Computed values

Calculations on Al1 Mn2 Mo1 (space group Fm-3m) with r2SCAN yield a L* (CIELAB colour) of 76, an a* (CIELAB colour) of -3, a b* value of -1 and a C*ab of 3. With r2SCAN, we obtain for S2 Ti5 (space group C2/c) a shear modulus of elasticity of 60.1 GPa, an E of 158 GPa, a Poisson's ratio of 0.32, a ρ of 4.72 g/cm3, a bulk modulus −V(∂P/∂V) of 143 GPa and a universal anisotropy index (5G_V/GR + KV/KR − 6) of 0.33. Calculations on Al2 S6 Si1 Sr1 (space group C2/c) with r2SCAN+rVV10 yield a bulk modulus divided by modulus of rigidity of 2.83, a longitudinal sound velocity vL of 4.35 km/s, a transverse elastic wave velocity vt of 2.13 km/s, an average speed of sound of 2.39 km/s, a TD of 245 K and a minimum phonon thermal conductivity of 0.57 W/m·K. Calculations on B3 Mg3 Pt4 (space group I-43d) with r2SCAN yield a 450 nm reflectance of 47 %, a 550 nm reflectance of 56 %, a 633 nm reflectance of 57 % and a 650 nm reflectance of 57 %. Calculations on Ag1 Ga1 Mg1 Pd1 (space group F-43m) with r2SCAN yield a volume-specific absorption cross-section σ_abs/V of a small sphere in H₂O (400–700 nm) of 31 μm²/μm³ and a volume-specific absorption cross-section σ_abs/V of a small sphere in H₂O (700–1350 nm) of 1.0 μm²/μm³. Calculations on Rb2GeAs2 (space group Ibam) with r2SCAN+rVV10 yield a rubidium electric field gradient (Vzz) of 4.65 ×10²¹ V/m², an EFG asymmetry parameter η at the Rb site of 0.59, a modulus of the rubidium nuclear quadrupole coupling e²Qq/h of 15.0 MHz, a highest NQR transition frequency for Rb of 7.93 MHz, a germanium electric field gradient (Vzz) of 0.79 ×10²¹ V/m² and an EFG asymmetry parameter η at the Ge site of 0.87. With r2SCAN, we obtain for Mn1 Rh4 (space group I4/m) a mean atomic volume of 14 Å³ per atom. Calculations on RaTiGe3O9 (space group P-6c2) with r2SCAN yield a germanium electric field gradient (Vzz) of 7.67 ×10²¹ V/m², an EFG asymmetry parameter η at the Ge site of 0.62, a modulus of the germanium nuclear quadrupole coupling e²Qq/h of 36.4 MHz and a highest NQR transition frequency for Ge of 5.87 MHz. Calculations on LuNbB4 (space group P6/mmm) with r2SCAN yield a modulus of the niobium nuclear quadrupole coupling e²Qq/h of 15.6 MHz, a highest NQR transition frequency for Nb of 2.60 MHz, a boron electric field gradient (Vzz) of 0.14 ×10²¹ V/m², an EFG asymmetry parameter η at the B site of 0.00, a modulus of the boron nuclear quadrupole coupling e²Qq/h of 0.133 MHz and a highest NQR transition frequency for B of 0.066 MHz. Calculations on Fe1 Ge1 Ni2 (space group P21/m) with r2SCAN yield an E_f of -0.1 eV/atom. In the lab, Fe1 Ge1 Ni2 (alloy, Pm-3m) shows a formation enthalpy of -103.2 kJ/mol (high-temperature direct reaction calorimetry). With r2SCAN, we obtain for Al1 Ba1 Ge1 H1 (space group P3m1) an average volume of barium atoms by Bader partitioning of 27.0 Å3, an average volume of aluminum atoms by Bader partitioning of 9.7 Å3, an average volume of germanium atoms by Bader partitioning of 39.3 Å3 and an average volume of hydrogen atoms by Bader partitioning of 10.1 Å3. With r2SCAN, we obtain for B1 Lu1 Rh3 (space group Pm-3m) a real part of the dielectric function at 633 nm of 14 and an ε″(633 nm) of 27. With r2SCAN+rVV10, we obtain for Ag1 In2 Sb1 Te2 (space group I-4m2) a 4d orbital population per Ag atom (occupied states) of 9.9, a band center ε_4d − E_VBM of occupied Ag states of -3.93 eV, a 5s orbital population per In atom (occupied states) of 1.1, a band center ε_5s − E_VBM of occupied In states of -6.14 eV, a 5p orbital population per In atom (occupied states) of 1.8 and a 5s orbital population per Sb atom (occupied states) of 1.5. Calculations on BVO (space group C2/c) with r2SCAN shifted to the HSE06 gap+SOC yield a refractive index for 589 nm light polarised at an angle of 20° to the a-axis of 2.13, a refractive index n along [010] at λ = 589 nm of 2.31 and a 589 nm refractive index for polarization 38° off the c-axis of 2.33. In experiments on it, the refractive index is 2.51 (at 671 nm, greatest principal value). Calculations on As2 Cu2 Mn1 O8 (space group P-1) with r2SCAN+U yield a bulk elastic modulus of 100 GPa. With r2SCAN+rVV10, we obtain for C16H13FN2O2 (space group P-1) an average volume of carbon atoms by Bader partitioning of 9.2 Å3, an average volume of hydrogen atoms by Bader partitioning of 6.0 Å3, an average volume of oxygen atoms by Bader partitioning of 16.2 Å3, an average volume of nitrogen atoms by Bader partitioning of 18.2 Å3 and an average volume of fluorine atoms by Bader partitioning of 17.0 Å3. Calculations on Ge1 P2 Rb2 (space group Ibam) with r2SCAN+rVV10 shifted to the HSE06 gap yield a n (E ∥ a, λ = 589 nm) of 2.45, a refractive index n along [010] at λ = 589 nm of 2.55 and a refractive index along the c axis at 589 nm of 2.90. Calculations on La2YP3 (space group P-3m1) with r2SCAN+rVV10 yield a mean atomic volume of 26 Å³ per atom. Calculations on Ca6 Ge2 Sn1 (space group Immm) with r2SCAN yield a volume magnetization μ0M of 0.080 T and a spin polarization at the Fermi level of -56 %. Calculations on RbTl2VSe4 (space group I-42m) with HSE06 yield a theoretical Eg (direct) of 2.26 eV, a theoretical band-gap energy (incl. SOC) of 2.22 eV and a theoretical lowest direct energy gap with spin–orbit effects of 2.22 eV. Calculations on Cu11 Ga9 (space group C2/m) with r2SCAN yield a (ρλ)_max (worst transport axis) of 15.3 ×10⁻¹⁶ Ω m². Calculations on Sr5PbSe6 (space group C2/m) with r2SCAN+rVV10 shifted to the HSE06 gap yield a direct absorption onset at α = 1 μm⁻¹ of 3.66 eV, a theoretical offset of the absorption onset above the band gap of 0.44 eV, a direct absorption onset at α = 10 μm⁻¹ of 4.04 eV, a direct optical absorption coefficient α at λ = 589 nm of 0.00 per μm and an ideal solar cell efficiency for a 0.5 μm thick absorber with direct absorption only of 0.7 %. With r2SCAN, we obtain for Ce1 I3 O9 (space group P21/c) a splitting between the top valence band and the next same-spin band of 0.00 eV. With r2SCAN+rVV10, we obtain for C8H16Cl2CuHg2N8 (space group P-1) a mean Bader charge on copper atoms of 1.06 e, a mean Bader charge on mercury atoms of 0.84 e, a mean Bader charge on carbon atoms of 0.60 e, a mean Bader charge on nitrogen atoms of -1.24 e, a mean Bader charge on hydrogen atoms of 0.24 e and a mean Bader charge on chlorine atoms of -0.68 e.